Formula & Space group & System & Functional & Cell volume per atom [Å3/atom] & measured \\
\hline
L10-ordered FePt & - & - & r²SCAN & 13.9 & volume 13.80 Å³/atom (diffraction) \\
Al5GaN6 & P31m & -3% uniaxial strain along [0001] & PET-OMat-S (machine-learned potential) & 10.6 & - \\